First-principles data

beta-Li3N (P63/mmc, hexagonal), +3% uniaxial strain along [1-100] / HSE06@PBE / calculated band-gap energy 2.24 eV [measured: unstrained Li3N (P6/mmm): band gap 2.2 eV (300 K)]
layered NbLiO2, +0.75% biaxial strain in the (0001) plane / DFT-PBEsol / unit-cell edge length a 2.913 angstrom / unit-cell edge length c 10.36 angstrom / crystal density 5.750 g/cm³ / mean nearest-neighbor separation 2.119 angstrom / smallest first-neighbour distance of niobium 2.131 angstrom / longest center-to-vertex distance in the Nb coordination polyhedron 2.131 angstrom [measured: unstrained NbLiO2 (P63/mmc): a = 2.9, c = 10.46 Å (experimental value quoted from earlier work)]
ZnMgSSe (Pmm2, orthorhombic), +2.4% biaxial strain in the (010) plane / DFT-PBEsol / bulk modulus 54 GPa
alpha-Zr (P63/mmc) / DFT-PBE / density of states N(E) averaged over approximately EF ± 0.2 eV 1.014 states/eV per atom / Fermi-surface average of vF 2.912 10⁵ m/s / Drude plasma energy ħω_p averaged over directions 3.949 eV / intraband plasma energy for polarisation parallel to the basal plane 3.797 eV / Drude plasma energy ħω_p along the c axis 4.236 eV / ρ0λ averaged over transport directions 13.62 10⁻¹⁶ Ω m²
L10 CuAu, +1% biaxial strain in the (001) plane / RPBE / density of states N(E) averaged over approximately EF ± 0.2 eV 0.264 states/eV per atom / Fermi-surface average of vF 13.59 10⁵ m/s
Ca3NSb (Pm-3m, cubic) / PET-OMAD-S (machine-learned potential) / V/N 22.1 Å³ per atom [measured: volume 22.87 Å³/atom (diffraction)]
B1 MgS / DFT-PBE / V/N 17.9 Å³ per atom [measured: volume 17.61 Å³/atom (diffraction)]
MoCo2Al (P4/mmm) / DFT-PBEsol / frequency of the lowest Γ-point optical mode (negative values denote imaginary frequencies) 178.9 1/cm / basal-plane ρe-ph at 300 K 11.37 μΩ cm / c-axis electron-phonon resistivity at 300 K 7.429 μΩ cm / conduction-electron mean free path at 300 K 15.88 nm
rock-salt NaBr (Fm-3m, cubic), -0.5% biaxial strain in the (110) plane / SCAN / direction-averaged hole mass mh (harmonic mean) 1.030 m0 / strain energy 0.226 meV/atom / avg. in-plane stress (+ = tension) -0.230 GPa
PtZrGe (F-43m, cubic), at 3 GPa / PET-OMAD-S (machine-learned potential) / V/N 18.9 Å³ per atom [measured: PtZrGe (Pnma) at ambient pressure: volume 16.91 Å³/atom (295 K, diffraction)]
beta-cristobalite SiO2 (I-42d, tetragonal), +1% uniaxial strain along [001] / non-SCC DFTB (tight binding) / V/N 14.1 Å³ per atom [measured: unstrained SiO2 (P3121): volume 12.58 Å³/atom (diffraction)]
fluorite-type CoSi2, -3% uniaxial strain along [001], other dimensions held / DFT-PBEsol / density of states N(E) averaged over approximately EF ± 0.2 eV 0.328 states/eV per atom / Fermi-surface average of vF 7.625 10⁵ m/s / Drude plasma energy ħω_p averaged over directions 6.597 eV / intraband plasma energy for polarisation parallel to the basal plane 6.667 eV / Drude plasma energy ħω_p along the c axis 6.454 eV / ρ0λ averaged over transport directions 9.014 10⁻¹⁶ Ω m² [measured: unstrained CoSi2 (Fm-3m): plasma energy 5.8 eV (optical)]
CaH2 (Fm-3m) / DFT (LDA) / longitudinal sound velocity vl (polycrystalline) 7.153 km/s / polycrystalline shear wave velocity 4.278 km/s / Debye characteristic temperature from elastic data 609.1 K
In2Zn (Fm-3m, cubic) / PET-OMat-S (machine-learned potential) / frequency of the lowest Γ-point optical mode (negative values denote imaginary frequencies) 93.91 1/cm
IrPtNiAl3 (P4mm) / DFT-PBE / formation energy from the elements -0.82 eV/atom
B2 SiRu / DFT-r2SCAN / λep 0.157 / conduction-electron mean free path at 300 K 43.34 nm
antifluorite Li2Te, at 1.5 GPa / PBEsol+D3(BJ) / calculated band-gap energy 2.19 eV
AlScN2 (R-3m, rhombohedral) / DFT (LDA) / bulk modulus 248 GPa
half-Heusler TiCoSb (F-43m), +2.4% biaxial strain in the (001) plane / GLLB-SC / direction-averaged hole mass mh (harmonic mean) 0.708 m0 [measured: unstrained TiCoSb (half-Heusler C1b, F-43m): hole mass 1.9 m_e (single crystal, heavy holes, ARPES)]
D022 Al3Nb / DFT-PBEsol / V/N 15.7 Å³ per atom
HfZrB2 (P4/mmm) / optB88-vdW / V/N 14.5 Å³ per atom
Nb2Zr2CN (P4mm), on the lattice of Nb2W2CN / DFT-r2SCAN / density of states N(E) averaged over approximately EF ± 0.2 eV 0.676 states/eV per atom
Mg2BaSb2 (P-3m1, trigonal), at 3 GPa / GW (G0W0 from PBE) / calculated minimum direct band gap 2.114 eV
SrNaP (P-62m, hexagonal) / DFT-r2SCAN (remark: doubtful: it includes the strain energy of another functional's geometry) / formation energy from the elements -0.99 eV/atom